Simulation summary

Crystal; Space group; System; measured; Method; V/N [A^3/atom]
hexagonal ordered Ge1.5Si1.5N4; P-6, no. 174; +3% biaxial strain in the (0001) plane; -; DFT (PBEsol); 12
siderite (FeCO3); -; -3% uniaxial strain along [1-100]; unstrained FeCO3 (R-3c): volume = 9.77 Å³/atom (diffraction); r2SCAN meta-GGA; 10
tetragonal Zn2Mg6CN; P4/mmm, no. 123; -; -; DFT (PBE); 16
beta-Sn3N4; P6_3/m, no. 176; -; -; MACE-MPA-0 (machine-learned potential); 17
BaZrSi3O9; P-6c2; -; -; PET-MAD-S 1.6+D3(BJ) (machine-learned potential); 14
trigonal SrSi2; P-3m1, no. 164; -; SrSi2 (P4132): volume = 23.26 Å³/atom (diffraction); r2SCAN meta-GGA; 24
monoclinic AlIn5P2As4; Pm, no. 6; -0.8% biaxial strain in the (001) plane; -; PET-MAD-S 1.6 (machine-learned potential); 26
tetragonal ordered Ta0.5Nb0.5N; P4/mmm, no. 123; -; -; DFT (PBEsol); 10
SnGeO4; Cmmm; -1.2% uniaxial strain along [010]; -; PBE+D3; 11
tetragonal VGaAg2Te4; I-4, no. 82; +2% uniaxial strain along [001]; -; SevenNet-0 (machine-learned potential); 31
rock-salt CsBr; Fm-3m; -; -; r2SCAN meta-GGA; 49
trigonal Mo3Nb2TiN6; P3m1, no. 156; -; -; DFT (PBEsol); 10